{"formula": "NbTe2", "sg": "R3m", "measured": "NbTe2 (monoclinic distorted 1T, C2/m): highest zone-centre phonon 254.1 cm⁻¹ (Raman spectroscopy)", "xc": "rVV10", "remark": "without LO-TO splitting", "ω_max(Γ) [cm-1]": 223}
{"formula": "GaAl3N4", "sg": "Cm", "xc": "DFT (LDA)", "conduction-band effective mass [m_e]": 0.30}
{"formula": "Na2HgI4", "sg": "I-4", "xc": "DFT-r2SCAN", "unit-cell parameter a [Å]": 6.794, "cell length c [Å]": 13.26, "ρ [g/cm^3]": 4.092, "average nearest-neighbor distance ⟨d_NN⟩ [Å]": 2.906, "shortest Na nearest-neighbour distance [Å]": 3.061, "largest Na–ligand distance in the first coordination shell [Å]": 3.081}
{"formula": "PbZrO2Se", "sg": "P4mm", "case": "+2% biaxial strain in the (100) plane", "xc": "GW (G₀W₀@PBE)", "calculated E_g^dir [eV]": 3.328}
{"formula": "TiTaMoAl9", "sg": "Fmm2", "xc": "MACE-MPA-0 (machine-learned potential)", "lowest optical phonon frequency at Γ (imaginary shown as negative) [cm-1]": 86.67}
{"formula": "PbGeSi4N8", "sg": "Pm", "xc": "PET-MAD-S 1.6 (machine-learned potential)", "formation energy [eV per atom]": -0.61}
{"formula": "Al6PAs5", "sg": "Cm", "xc": "DFT-PBEsol", "harmonic mean of the directional hole effective masses [m_e]": 0.251, "isotropic shear modulus μ (Hill approximation) [GPa]": 40.59, "E_Hill [GPa]": 103.1, "polycrystalline Poisson's ratio ν (Hill average)": 0.270, "Vickers hardness H_V from an empirical formula [GPa]": 6.129}
{"formula": "Mg6SeTe5", "sg": "Cmmm", "xc": "DFT-PBEsol", "calculated E_g^dir [eV]": 0.591}
{"formula": "ZrTa3Si4", "sg": "Pmm2", "xc": "DFT-PBE", "volume per atom [A^3/atom]": 16.6}
{"formula": "GeBi4Te7", "sg": "P-3m1", "case": "[1-100]–[0001] shear strain: +6.75%", "xc": "GFN1-xTB (tight binding)", "E_strained − E_unstrained [meV per atom]": 18.72, "shear stress [GPa]": 3.075}
{"formula": "Ge2SSe", "sg": "Amm2", "measured": "Ge2SSe (alloy, Pnma): smallest direct gap 1.38 eV (polarised absorption and photoreflectance)", "xc": "DFT (LDA)", "calculated E_g^dir [eV]": 0.819}
{"formula": "ZrSiN2O", "sg": "Cc", "xc": "DFT-r2SCAN", "conduction-band effective mass [m_e]": 2.29}